PBEsol gives the Pt-Cu compound Pt$_{2}$Cu$_{7}$ in Immm, orthorhombic an incompressibility of 190 GPa. PBEsol gives the Au-Cd-Ga compound AuCdGa$_{2}$ in Cmcm, orthorhombic an enthalpy of formation of -0.14 eV per atom. PBEsol predicts that the Ti-Al-Co compound Ti$_{2}$Al$_{3}$Co$_{3}$ in R-3m, rhombohedral (remark: without LO-TO splitting) has a maximum zone-center phonon frequency (no LO-TO splitting) of 430 cm-1. PBEsol predicts that Co4CuAl5 in R-3m (+2% biaxial strain in the (0001) plane) has a cell volume per atom of 11.9 Å³ per atom. PBEsol+D3(BJ) predicts that C$_{3}$H$_{5}$N$_{5}$ in P2$_{1}$/c, monoclinic has a calculated electronic band gap of 3.61 eV. r²SCAN predicts that Cu2GaAlS2Se2 in C2 has a cell volume per atom of 20.0 Å³ per atom. rMS-RPBEl predicts that LaNiAs (lanthanum nickel arsenide) in P6$_{3}$/mmc, hexagonal has an enthalpy of formation of -1.10 eV per atom. r²SCAN predicts that Al8AsP3Sb4 in C2 has a directionally averaged hole effective mass (harmonic mean) of 0.311 m_0. HSE06 predicts that MnGaNO in Pca2$_{1}$, orthorhombic (remark: not the ground state) has a calculated electronic band gap of 1.64 eV. LDA gives the Sr-Au-Ga compound SrAu$_{2}$Ga$_{2}$ in P4/nmm, tetragonal a cell volume per atom of 20.5 Å³ per atom. PET-MAD-S 1.6 (machine-learned potential) predicts that SnGeSi$_{8}$ in Imm2, orthorhombic (-1% uniaxial strain along [001]) has a cell volume per atom of 21.6 Å³ per atom. PBEsol predicts that Hg$_{2}$NCl in P6$_{3}$/mmc, hexagonal has a θ$_{D}$^el of 133.6 K. PET-OMat-S (machine-learned potential) gives Ta3Co5 in Cmmm a lowest optical phonon frequency at Γ (imaginary shown as negative) of 83.67 cm-1. r2SCAN+rVV10 predicts that C$_{8}$H$_{20}$AsLiO$_{4}$ in C2/c, monoclinic has a net spin moment of 0.06 Bohr magnetons per atom. PBEsol predicts that CdO in Fm-3m (-0.8% biaxial strain in the (001) plane) has a cell volume per atom of 12.8 Å³ per atom. In the lab, unstrained CdO (Fm-3m) shows a volume of 12.94 Å³/atom (diffraction). PET-OMat-S+D3(BJ) (machine-learned potential) predicts that ZrPtS4 in P2/m (+1% uniaxial strain along [001]) has a cell volume per atom of 20.0 Å³ per atom. r²SCAN predicts that the Zr-Ir-Ga compound ZrIrGa$_{5}$ in P4/mmm, tetragonal (+2% biaxial strain in the (001) plane) has an ε$_{⊥}$ (normal to the (001) plane) of -1.693 %. r²SCAN predicts that Ba$_{2}$LaTaO$_{6}$ (barium lanthanum tantalum oxide) in R-3, rhombohedral (at 6 GPa) has a directionally averaged hole effective mass (harmonic mean) of 1.494 m_0. PBE0 gives trigonal BaMoPO6 in P312, no. 149 a maximum local spin moment of 0.534 Bohr magnetons. BLYP predicts that TaRhPdZn in I-4m2 has a D(E) averaged from about 0.2 eV below to about 0.2 eV above E$_{F}$ of 0.474 states/eV per atom and a mean Fermi velocity ⟨v$_{F}$⟩ of 2.382 10⁵ m/s. PET-OMat-S (machine-learned potential) gives Ni$_{2}$GaS$_{3}$ (nickel gallium sulfide) in Cm, monoclinic (Imm2 order) a total-energy difference E − E(ordered Cc) of 0.909 meV per atom. HSE06 gives Mg$_{2}$InSbO$_{6}$ in R3, rhombohedral (-2% uniaxial strain along [0001]) a lattice constant a of 5.268 angstrom, a c-axis lattice parameter of 13.81 angstrom, a theoretical density of 5.720 g cm⁻³, a mean nearest-neighbor separation of 2.008 angstrom, a shortest center-to-vertex distance in the In coordination polyhedron of 2.096 angstrom and a longest In–X distance (X = first-shell neighbor) of 2.255 angstrom. Experimentally, unstrained Mg2InSbO6 (rhombohedral Mg3TeO6 type, R-3) has a density of 5.43 g/cm³ (X-ray density). LAK gives NaTiSe2 in C2/c a net spin moment of 0.25 Bohr magnetons per atom. r2SCAN+D3(BJ) predicts that C$_{6}$H$_{4}$BBrO$_{2}$ in C2/c, monoclinic (-2.25% biaxial strain in the (001) plane, other dimensions held) (remark: doubtful) has a directionally averaged hole effective mass (harmonic mean) of 2.866 m_0. mTASK predicts that Y2ScAlN4 in C2/m has a calculated direct gap E$_{g}$,dir of 2.319 eV. PBEsol gives tetragonal UFe5Si3 in P4/mmm, no. 123 (remark: doubtful) a lattice constant a of 3.869 angstrom, a c-axis lattice parameter of 7.465 angstrom, a theoretical density of 8.938 g cm⁻³ and a mean nearest-neighbor separation of 2.364 angstrom. SCAN gives InLiO$_{2}$ (indium lithium oxide) in P6$_{3}$/mmc, hexagonal (on the lattice of YLiO2) an electron effective mass m* of 0.30 m_0. HSE06 predicts that the Ba-Rh-Cu compound BaRh$_{3}$Cu$_{2}$ in P6/mmm, hexagonal has a C$_{33}$ of 193.3 GPa, a C$_{44}$ of 57.38 GPa, a Poisson's ratio (Hill) of 0.333, a longitudinal sound velocity v$_{l}$ (polycrystalline) of 4.462 km/s, an aggregate shear-wave velocity V$_{S}$ of 2.232 km/s and a θ$_{D}$^el of 288.1 K. SevenNet-0 (machine-learned potential) gives AgAlO2 in R-3m (on the lattice of AgGaO2) a C$_{44}$ of 26.15 GPa, a Poisson's ratio (Hill) of 0.299, a longitudinal sound velocity v$_{l}$ (polycrystalline) of 5.577 km/s, an aggregate shear-wave velocity V$_{S}$ of 2.985 km/s and a θ$_{D}$^el of 427.1 K. PET-OMat-S (machine-learned potential) gives V3PdCu in I4mm (+1.5% biaxial strain in the (001) plane) a total energy per atom referenced to zero strain of 4.077 meV per atom and a mean biaxial stress (tension positive) of 3.209 GPa. PBEsol gives Li2CaMgI6 in R3 a theoretical density of 4.320 g cm⁻³, a mean nearest-neighbor separation of 2.920 angstrom, a lattice constant a of 7.395 angstrom, a c-axis lattice parameter of 20.45 angstrom and an average distance from the I site to its 4 nearest neighbors of 2.983 angstrom. MS1 predicts that K5AgO2Se in P4/mmm (+2% uniaxial strain along [001], other dimensions held) has a calculated direct gap E$_{g}$,dir of 2.047 eV.